DFT results

1. CsGeI3 in P4/mbm, No. 127, keeping the CsSnI3 lattice: PBEsol calculated smallest direct gap 0.886 eV [expt.: unstrained CsGeI3 (R3m): band gap = 1.6 eV]
2. Zr2N2O in P21/m, +1.5% biaxial strain in the (001) plane: PBE0@PBE calculated smallest direct gap 3.350 eV
3. CsPbFBr2 in P4/mmm, No. 123: LDA calculated smallest direct gap 1.447 eV
4. MgTiO3 in P4mm, No. 99: HSE06 calculated smallest direct gap 4.901 eV [expt.: MgTiO3 (R-3): band gap = 3.7 eV (298 K)]
5. YInGa2O6 in Cm, No. 8: PBEsol calculated smallest direct gap 1.859 eV
6. ordered Cd0.5Zn0.5S in P3m1, No. 156, +3% biaxial strain in (10-10), no Poisson relaxation: HSE06@PBE calculated smallest direct gap 2.068 eV
7. GeO2 in I41/amd: PBE calculated smallest direct gap 2.116 eV [expt.: GeO2 (rutile, P42/mnm): band gap = 4.68 eV (10 K, optical absorption)]
8. HfTe2, 2D slab, both in-plane lattice constants changed by +3%: PW91 (remark: doubtful: the gap is so narrow that the bands may be crossed or inverted) calculated smallest direct gap 0.703 eV
9. ordered Ge0.0625Si0.9375 in Amm2, No. 38, (010) in-plane biaxial strain of +0.5%: r2SCAN calculated smallest direct gap 0.845 eV
10. ZnSiO3 in Ibam: HSE06@PBE calculated smallest direct gap 5.462 eV
11. monoclinic In2Ge2O7: HSE06@PBE calculated smallest direct gap 3.441 eV [expt.: band gap = 4.43 eV]
12. TiO2 in P3221, No. 154, +1.6% axial strain in the [1-100] direction: PBEsol calculated smallest direct gap 3.457 eV [expt.: unstrained TiO2 (anatase, I41/amd): smallest direct gap = 3.5 eV]
13. InBNP in P3m1, No. 156, keeping the GaBNP lattice: PBE calculated smallest direct gap 0.277 eV
14. Hf2ZrS6 in R-3, No. 148: GW (G0W0 from PBE) calculated smallest direct gap 2.281 eV
15. ordered WSe0.5Te1.5, 2D slab, uniaxial strain of +1.5% in the sheet plane, transverse to the shortest primitive vector: PBE calculated smallest direct gap 1.096 eV
16. Al2O3 in P61, No. 169: PBE calculated smallest direct gap 4.385 eV [expt.: Al2O3 (hR10, R-3c): band gap = 8.7 eV (ceramic, >99% purity)]